Computed values

When CuPo (F-43m, no. 216) is calculated with HSE06 (remark: without LO-TO splitting), the ω_max(Γ) is 156 cm⁻¹.
When C10H10Cl2HgN6O2 (P-1, no. 2) (under an applied pressure of 6 GPa) is calculated with rVV10 (remark: without LO-TO splitting), the ω_max(Γ) is 3369 cm⁻¹.
We ran PBEsol on InAu5 (P2/m, no. 10) (remark: without LO-TO splitting) and found that its ω_max(Γ) is 141 cm⁻¹.
We ran SevenNet-0 (machine-learned potential) on AlAuSe2 (R3m, no. 160) (remark: without LO-TO splitting) and found that its ω_max(Γ) is 334 cm⁻¹.
We ran rVV10 on C8H18N2O4 (C2/m, no. 12) (under an applied pressure of 2 GPa) (remark: without LO-TO splitting) and found that its ω_max(Γ) is 3073 cm⁻¹.
We ran LDA on Hg2Sr3P4 (C2/m, no. 12) (remark: without LO-TO splitting) and found that its ω_max(Γ) is 405 cm⁻¹.
When HgPb3Se4 (P4/mmm, no. 123) is calculated with GFN1-xTB (tight binding) (remark: without LO-TO splitting), the ω_max(Γ) is 185 cm⁻¹.
When AgAu3In4O8 (Imm2) is calculated with MACE-MPA-0 (machine-learned potential) (remark: without LO-TO splitting), the ω_max(Γ) is 558 cm⁻¹.
When CO2 (Cmce, no. 64) (under an applied pressure of 2 GPa) is calculated with r²SCAN+rVV10 (remark: without LO-TO splitting), the ω_max(Γ) is 2397 cm⁻¹. Experimentally, CO2 (alpha-CO2 (cubic), Pa-3) has a highest zone-centre phonon of 2344 cm⁻¹ (film, 65 K, infrared transmission spectroscopy).
We ran rVV10 on C28H20N2O2S2 (P21/c, no. 14) (under an applied pressure of 1 GPa) (remark: without LO-TO splitting) and found that its ω_max(Γ) is 3168 cm⁻¹.
When Pb3RuFe2O9 (P4/mmm) is calculated with SevenNet-0 (machine-learned potential) (remark: without LO-TO splitting), the ω_max(Γ) is 517 cm⁻¹.
When Hg2ZnTe3 (Cmc21, no. 36) is calculated with PET-MAD-S 1.6+D3(BJ) (machine-learned potential) (remark: without LO-TO splitting), the ω_max(Γ) is 183 cm⁻¹.
When SrCaNI (R-3m) is calculated with PET-OMat-S (machine-learned potential) (remark: without LO-TO splitting), the ω_max(Γ) is 421 cm⁻¹.
We ran EAM (force field) on CuCo6 (C2/m, no. 12) (remark: without LO-TO splitting) and found that its ω_max(Γ) is 305 cm⁻¹.
When Al5Ga3N7As (P3m1, no. 156) is calculated with PET-OMat-S (machine-learned potential) (remark: without LO-TO splitting), the ω_max(Γ) is 789 cm⁻¹.
When Al4PtRh3 (Pmmm, no. 47) is calculated with PBEsol (remark: without LO-TO splitting), the ω_max(Γ) is 337 cm⁻¹.